Simulation summary

PBEsol+D3 predicts that InRbO2 in R-3m has a formation energy of -1.9 eV/atom.
DFT (LDA) predicts that Sn2ZrHfSe8 in P-1 has a density of states within about 0.4 eV of the Fermi level of 0.322 states/eV per atom.
HSE12s gives Al2PtPd in P4/mmm a density of states within about 0.2 eV of the Fermi level of 0.256 states/eV per atom, a mean Fermi velocity of 11.89 10⁵ m/s, a shear modulus (Hill average) of 48.08 GPa, a Young's modulus (Hill average) of 132.6 GPa, an elastic constant C11 of 209.2 GPa and an elastic constant C12 of 172.2 GPa.
DFT-HSE06 gives NbV4C4 in I4/m a density of states within about 0.2 eV of the Fermi level of 0.471 states/eV per atom.
DFT-r2SCAN predicts that WN2 in P-6m2 (-2.4% biaxial strain in the (10-10) plane) has a lowest optical phonon at the zone centre (negative if imaginary) of 586.9 cm⁻¹, a mean electronic relative permittivity of 12.90 and a long-wavelength refractive index (mean over directions) of 3.591.
WC predicts that InLaTe in P4/nmm has a density of states within about 0.2 eV of the Fermi level of 0.866 states/eV per atom.
PET-MAD-S 1.6 (machine-learned potential) predicts that Ga2InP3 in Cmc2_1 (+2.4% (100) biaxial strain) has a volume of 23 Å³/atom.
rSCAN predicts that half-Heusler PbNiHf has an electron effective mass of 0.52 m_e.
DFT-PBEsol predicts that NiCo2RuSi8 in P4/mmm (+3% (001) biaxial strain) has a resistivity at 300 K of 39 μΩ cm.
SCAN gives Cd2CaO3 in P-3m1 a calculated smallest direct gap of 1.367 eV.
DFT-PBEsol predicts that SrBiF5 in C2/c has a volume of 14 Å³/atom.
SevenNet-0 (machine-learned potential) gives GaY3N in Pm-3m a bulk modulus of 85 GPa.
DFT-PBEsol predicts that W3Si2 in P4/mbm has a density of 14.22 g/cm³, a mean distance to the nearest neighbour of 2.518 Å, a lattice constant a of 6.574 Å, a lattice constant c of 3.284 Å and a mean distance from the W site to its first shell of neighbours of 2.542 Å.
DFT-PBEsol gives Pt2Co3Rh in P2/m a lowest optical phonon at the zone centre (negative if imaginary) of 69.26 cm⁻¹.
DFT-HSE06 gives In5As3SO2 in Pmm2 (remark: doubtful: it includes the strain energy of another functional's geometry) an energy of mixing from In5As3S3 and In5As3O3 in the Pmm2 structure of 32.60 meV/atom.
DFT-r2SCAN gives InNb4C2P in P-6m2 a density of states within about 0.2 eV of the Fermi level of 0.420 states/eV per atom.
PET-OMAD-S+D3(BJ) (machine-learned potential) predicts that ScLuTe2BrCl in Pmm2 (-1.5% (001) biaxial strain) has an energy relative to the unstrained cell of 4.109 meV/atom and a mean in-plane stress, positive in tension of -1.603 GPa.
DFT-HSE06 gives ScAgS2 in C2 a calculated smallest direct gap of 2.845 eV.
DFT-PBEsol gives GaAsS4 in I-4 (with the lattice vectors of InAsS4) a static dielectric constant of 9.
DFT (LDA) gives GaSb2O4Br in P4/mmm a hole mass (harmonic mean over directions) of 0.634 m_e.
r2SCANh predicts that MoFr2OI5 in I4mm (under uniaxial strain of -4.5% in the [110] direction, other dimensions fixed) (remark: not the ground state) has a largest spin moment on one atom of 0.473 μB, an energy relative to the unstrained cell of 4.150 meV/atom and a uniaxial stress, positive in tension of -0.699 GPa.
rVV10 predicts that CrFe4 in I4/mmm (remark: doubtful: it includes the strain energy of another functional's geometry) has a formation energy of 0.1 eV/atom.
DFT (LDA) predicts that HgAg2Cl3I in P1 has an electron effective mass of 0.26 m_e.
DFT-r2SCAN predicts that strontium selenate (SrSeO4) in I4_1/a (-2.25% (001) biaxial strain) has a lattice constant a of 5.119 Å, a lattice constant c of 12.44 Å, a density of 4.700 g/cm³, a mean distance to the nearest neighbour of 1.793 Å, a shortest distance from Se to its first shell of neighbours of 1.643 Å and a longest distance from Se to its first shell of neighbours of 1.643 Å. In experiments on unstrained SrSeO4 (orthorhombic), the density is 4.23 g/cm³.
PET-MAD-S 1.6 (machine-learned potential) gives RbNaIn2Si2 in P4mm a shear modulus (Hill average) of 12.47 GPa, a Young's modulus (Hill average) of 31.59 GPa, an elastic constant C11 of 48.12 GPa, an elastic constant C12 of 22.56 GPa, an elastic constant C13 of 13.59 GPa and an elastic constant C33 of 24.08 GPa.
DFT-r2SCAN gives InPdBaSi2 in I4mm a density of 6.117 g/cm³, a mean distance to the nearest neighbour of 2.730 Å, a lattice constant a of 4.574 Å, a lattice constant c of 10.76 Å and a mean distance from the Si site to its 2 nearest neighbours of 2.471 Å.
DFT-PBEsol gives Be2GeSiP4 in I-4 a lowest optical phonon at the zone centre (negative if imaginary) of 153.1 cm⁻¹, a mean lattice thermal conductivity at 300 K of 68.12 W/(m K), a lattice thermal conductivity across the c axis at 300 K of 69.02 W/(m K), a lattice thermal conductivity along the c axis at 300 K of 66.34 W/(m K) and a mean lattice thermal conductivity at 300 K with a single isotope of each element of 76.27 W/(m K).
DFT (LDA) gives W3VCN3 in P3m1 a density of states within about 0.2 eV of the Fermi level of 0.404 states/eV per atom.
MACE-MPA-0 (machine-learned potential) predicts that CdSr2Se3 in Immm has a shear modulus (Hill average) of 17.53 GPa, a Young's modulus (Hill average) of 46.67 GPa, a Poisson's ratio (Hill average) of 0.332, a longitudinal speed of sound in a polycrystal of 3.721 km/s, a transverse speed of sound in a polycrystal of 1.867 km/s and an elastic Debye temperature of 203.2 K.
DFT-PBEsol gives Ag2P2O7 in C2/m (+1.12% shear strain between [001] and [010]) a density of states within about 0.4 eV of the Fermi level of 0.304 states/eV per atom, an energy relative to the unstrained cell of 0.200 meV/atom and a shear stress of 0.442 GPa.
MACE-MPA-0 (machine-learned potential) gives titanium nitride (TiN) in P6_3/mmc (P63/mmc starting geometry) a volume of 11 Å³/atom. Experiment gives TiN (Fm-3m) a volume of 9.51 Å³/atom (diffraction).
DFT-r2SCAN predicts that HfAsP in P4/nmm has a density of states within about 0.2 eV of the Fermi level of 0.327 states/eV per atom, a Drude plasma energy (mean over directions) of 5.108 eV, a Drude plasma energy (in the basal plane) of 6.022 eV, a Drude plasma energy (along c) of 2.399 eV, a resistivity times mean free path, ρλ (mean over directions) of 14.58 10⁻¹⁶ Ω m² and a resistivity times mean free path, ρλ (in the basal plane) of 10.76 10⁻¹⁶ Ω m².